First-principles data

crystal & space group & measured & functional & remark & result \\
\hline
Ba3SrFeO5 & #63 & - & r2SCAN+U & - & largest atomic moment 3.36 μB; magnetisation 0.00 T; lead of parallel spins over the best other order -71 meV per magnetic atom \\
AgMoF6 & P-1 & - & r2SCAN+U & the magnetic order is undecided & largest atomic moment 0.54 μB; magnetisation 0.09 T; lead of parallel spins over the best other order 0.0 meV per magnetic atom \\
Fe2P & P-62m & ordered moment 1.7 μB (single crystal, for Fe, 77 K, polarized neutron diffraction at liquid-nitrogen temperature), net moment 0.98 μB/atom (by magnetisation measurements, on a single crystal) & r2SCAN & - & largest atomic moment 2.46 μB; magnetisation 1.11 T; size of the spin polarisation at Fermi level 62 %; lead of parallel spins over the best other order 35 meV per magnetic atom \\
Ba2HfMoO6 & #139 & - & r2SCAN+U & - & largest atomic moment 1.08 μB; magnetisation 0.00 T; lead of parallel spins over the best other order -43.6 meV per magnetic atom \\
TaMoSe4 & #187 & - & r2SCAN+rVV10 & - & largest atomic moment 0.35 μB; magnetisation 0.07 T; size of the spin polarisation at Fermi level 31 %; lead of parallel spins over the best other order 0.0 meV per magnetic atom \\
TlMoCl4 & #63 & - & r2SCAN+U+rVV10 & - & largest atomic moment 2.09 μB; magnetisation 0.00 T; lead of parallel spins over the best other order -34 meV per magnetic atom \\
Li2Mn4CdP4 & P222 & - & r2SCAN & - & largest atomic moment 3.92 μB; magnetisation 0.00 T \\
Pb3CuO3Br2 & #12 & - & r2SCAN & - & largest atomic moment 0.54 μB; magnetisation 0.00 T; lead of parallel spins over the best other order -117 meV per magnetic atom \\
MnCrO4 & #109 & Mn0.5Cr0.5O2 (alloy, orthorhombically distorted rutile, CaCl2 type, Pnnm): saturation moment per atom 0.107 μB & r2SCAN+rVV10 & - & largest atomic moment 2.52 μB; magnetisation 1.05 T; size of the spin polarisation at Fermi level 100 %; lead of parallel spins over the best other order 16 meV per magnetic atom \\
FeOF & #33 & FeOF (tetragonal, P42/mnm): ordered moment 4.8 μB (for Fe, neutron diffraction) & r2SCAN+rVV10 & - & largest atomic moment 3.71 μB; magnetisation 0.00 T; lead of parallel spins over the best other order -308 meV per magnetic atom \\
CoFeO(PO4) & #62 & - & r2SCAN+U & - & largest atomic moment 3.90 μB; magnetisation 0.00 T; lead of parallel spins over the best other order -73 meV per magnetic atom \\
MnAcO3 & #221 & - & r2SCAN & - & largest atomic moment 3.39 μB; magnetisation 0.75 T; size of the spin polarisation at Fermi level 100 %; lead of parallel spins over the best other order 107 meV per magnetic atom \\
VCrRh6 & #194 & - & r2SCAN & - & largest atomic moment 2.49 μB; magnetisation 0.00 T; size of the spin polarisation at Fermi level 0.0 %; lead of parallel spins over the best other order -31 meV per magnetic atom \\
GdPd2S & #63 & - & r2SCAN & - & largest atomic moment 6.99 μB; magnetisation 0.00 T; size of the spin polarisation at Fermi level 0.0 %; lead of parallel spins over the best other order -2 meV per magnetic atom \\
Mn9O8Cl2 & #166 & - & r2SCAN+U & the magnetic order is undecided & largest atomic moment 4.27 μB; magnetisation 0.24 T; lead of parallel spins over the best other order -65 meV per magnetic atom \\
FeMoO4Br & #129 & - & r2SCAN+U & - & largest atomic moment 3.90 μB; magnetisation 0.00 T; lead of parallel spins over the best other order -14 meV per magnetic atom \\
FeMo2O4 & Cmcm & - & r2SCAN+U & - & largest atomic moment 3.43 μB; magnetisation 0.00 T; lead of parallel spins over the best other order -179 meV per magnetic atom \\
ZnMn3Te4 & #121 & - & r2SCAN+rVV10 & - & largest atomic moment 4.34 μB; magnetisation 0.00 T; lead of parallel spins over the best other order -85 meV per magnetic atom \\
Gd3Co11B4 & P6/mmm & saturation moment per atom 0.633 μB & r2SCAN & the magnetic order is undecided & largest atomic moment 7.30 μB; magnetisation 0.58 T; size of the spin polarisation at Fermi level 50 %; lead of parallel spins over the best other order -55 meV per magnetic atom \\
CsMnO2 & #122 & - & r2SCAN+U & - & largest atomic moment 3.38 μB; magnetisation 0.62 T; size of the spin polarisation at Fermi level 100 %; lead of parallel spins over the best other order 74 meV per magnetic atom \\
BaY2NiO5 & Immm & - & r2SCAN+U+rVV10 & - & largest atomic moment 1.60 μB; magnetisation 0.00 T; lead of parallel spins over the best other order -59 meV per magnetic atom \\
RbAgCrF6 & #216 & - & r2SCAN+U & - & largest atomic moment 1.66 μB; magnetisation 0.15 T; lead of parallel spins over the best other order -0.4 meV per magnetic atom \\
Sr2FeWO6 & #14 & ordered moment 3.86 μB (for Fe, 10 K, neutron powder diffraction) & r2SCAN+U & - & largest atomic moment 3.46 μB; magnetisation 0.00 T; lead of parallel spins over the best other order -8 meV per magnetic atom \\
KLiFeS2 & #8 & - & r2SCAN & - & largest atomic moment 3.30 μB; magnetisation 0.00 T; lead of parallel spins over the best other order -43 meV per magnetic atom \\
Rh2Pt6B & #194 & - & r2SCAN & - & largest atomic moment 0.20 μB; magnetisation 0.10 T; size of the spin polarisation at Fermi level 7 %; lead of parallel spins over the best other order 0.0 meV per magnetic atom \\
MgOs2O6 & #136 & - & r2SCAN & - & largest atomic moment 1.03 μB; magnetisation 0.00 T; lead of parallel spins over the best other order -145 meV per magnetic atom \\
K2NiPtF6 & #225 & - & PBE & - & largest atomic moment 1.38 μB; magnetisation 0.00 T \\
Mn3TeCl4 & #156 & - & r2SCAN+U+rVV10 & the magnetic order is undecided & largest atomic moment 4.54 μB; magnetisation 0.31 T; lead of parallel spins over the best other order -43 meV per magnetic atom \\
Cs2LiFeO4 & #82 & - & r2SCAN+rVV10 & the magnetic order is undecided & largest atomic moment 2.08 μB; magnetisation 0.25 T; lead of parallel spins over the best other order 0.0 meV per magnetic atom \\
NaMn3O6 & #8 & - & PBE & - & largest atomic moment 3.63 μB; magnetisation 0.21 T; lead of parallel spins over the best other order -60 meV per magnetic atom \\
LaBiNi2O6 & #7 & - & r2SCAN+U & - & largest atomic moment 1.65 μB; magnetisation 0.00 T; lead of parallel spins over the best other order -63 meV per magnetic atom \\
CsFeO3 & Pbcm & - & r2SCAN & the magnetic order is undecided & largest atomic moment 2.06 μB; magnetisation 0.00 T; lead of parallel spins over the best other order -1 meV per magnetic atom \\